Computed values

Compound, Space group, Case, Theory, Remark, Result, experimental value
WPt2Cu, No. 123, -, PBEsol, -, Debye temperature from elastic constants 348.0 K, -
In2Al2PSbAs2, Pm, -, HSE06, -, calculated minimum direct band gap 1.292 eV, -
TiMnRhGe, No. 216, -, HSEsol, -, volume 13 Å³ per atom, -
LiAgTeBr6, No. 146, -, rVV10, -, shear modulus (VRH average) 8.47 GPa; E_VRH 22.21 GPa; highest Gamma-point phonon wavenumber of the calculated cell 222.7 cm⁻¹; energy relative to the composition-weighted average of Ag2TeBr6 and Li2TeBr6 in their R-3 forms 4.294 meV atom⁻¹; VRH Poisson's ratio 0.311, -
Hf2PtSe3Te3, No. 8, -3% [010] uniaxial strain, HSE06+D3(BJ), -, calculated minimum direct band gap 0.658 eV, -
Ga2Al4P3Sb3, P-4m2, -, r²SCAN+D4, -, calculated minimum direct band gap 0.780 eV, -
MoPt3Cu2, No. 123, -, EAM (force field), -, compression modulus 194 GPa, -
TiAs2O6Br2, No. 147, -, r²SCAN+D3(BJ), "doubtful: the cells may differ in a second way, such as a distortion that only some of them made, so their differences needn't come from the stated change; without LO-TO splitting", ω_max(Γ) 983 cm⁻¹, -
HgAl2Se2Te2, No. 5, -, PET-OMat-S (machine-learned potential), -, heat of formation -0.5 eV atom⁻¹, -
TiNb2RuN4, No. 164, -, HSE06, -, volume 10 Å³ per atom, -
Sc3ZnAl2, No. 123, biaxially strained by +3% in the (110) plane, HSE06, -, calculated band gap E_g 0.0 eV, -
ScCu3, No. 225, -, LDA, -, D(E) averaged from about 0.2 eV below to about 0.2 eV above E_F 0.646 states/eV per atom; Fermi velocity averaged over the Fermi surface 5.056 10⁵ m/s, -
Sr2MgGa7, No. 21, -, r²SCAN, -, D(E) averaged from about 0.4 eV below to about 0.4 eV above E_F 0.258 states/eV per atom; highest Gamma-point phonon wavenumber of the calculated cell 264.2 cm⁻¹, -
A15 Fe, No. 223, -, MS-B86bl, -, volume 12 Å³ per atom, "Fe (Im-3m): volume 11.77 Å³/atom (300 K, diffraction)"
Li2TlAsI6, R-3, +1% uniaxial strain along [0001], evGW0@r²SCAN, -, calculated band gap E_g 3.3 eV, -
CsAlC2S6, No. 148, -, HSE12s, -, calculated band gap E_g 1.9 eV, -
Ag2GeMoN4, No. 82, -, DD-r²SCANH, -, calculated minimum direct band gap 1.911 eV, -
CdAlSbSe, No. 160, -, PBEsol, -, directionally averaged hole effective mass (harmonic mean) 0.151 mₑ; shear modulus (VRH average) 22.19 GPa; E_VRH 58.27 GPa; C11 85.85 GPa; C12 35.83 GPa, -
B1 TaC, -, biaxially strained by -0.8% in the (110) plane, HSE03+SOC, -, volume 11 Å³ per atom, unstrained TaC (Fm-3m): volume 11.04 Å³/atom (diffraction)
ScZr3, No. 123, -, r²SCAN, -, heat of formation 0.0 eV atom⁻¹, -
Al3NiPt4, I4/mmm, -, PBEsol, -, D(E) averaged from about 0.4 eV below to about 0.4 eV above E_F 0.415 states/eV per atom; shear modulus (VRH average) 85.51 GPa; E_VRH 227.2 GPa; highest Gamma-point phonon wavenumber of the calculated cell 353.8 cm⁻¹; VRH Poisson's ratio 0.329; polycrystalline longitudinal sound velocity 4.917 km/s, -
MgCdZnO3, P3m1, -1% biaxial strain in the (0001) plane, HSE06, -, calculated band gap E_g 1.8 eV, -
Na2CdCl4, No. 65, -, r²SCAN+D3(BJ), without LO-TO splitting, ω_max(Γ) 228 cm⁻¹, -
NiRhCo8, No. 83, -, r²SCAN, -, heat of formation 0.0 eV atom⁻¹, -
Sc2SiAl, No. 51, using the Sc2GaAl cell parameters, HSE06, -, D(E) averaged from about 0.2 eV below to about 0.2 eV above E_F 0.577 states/eV per atom, -
HfPt8, No. 139, -, GFN1-xTB (tight binding), -, volume 18 Å³ per atom, -
Mo2InSn3, No. 42, -, BEEF-vdW, -, volume 22 Å³ per atom, -
MoIrNiZn, No. 119, using the TaIrNiZn cell parameters, r²SCAN, -, direction-averaged ρλ 23.32 10⁻¹⁶ Ω m²; ρλ figure of merit for basal-plane transport 19.97 10⁻¹⁶ Ω m², -
TiRhCuGa, No. 216, "(111) biaxial strain, ε_∥ = +2.4%, ε_⊥ = 0", LDA, -, D(E) averaged from about 0.2 eV below to about 0.2 eV above E_F 0.840 states/eV per atom; Fermi velocity averaged over the Fermi surface 2.745 10⁵ m/s, -
Cu6ZnAl, No. 187, -, PET-OMAD-S (machine-learned potential), -, heat of formation -0.1 eV atom⁻¹, -
Y4Ge2Br3Cl, No. 8, -, r²SCAN+D3(BJ), -, average distance from Cl to its 3 nearest neighbors 2.818 Å; average distance from Br to its 3 nearest neighbors 2.949 Å, -
K2Ti2F4Br3Cl, I4mm, -, r²SCAN, -, magnetic moment 0.2 μB per atom, -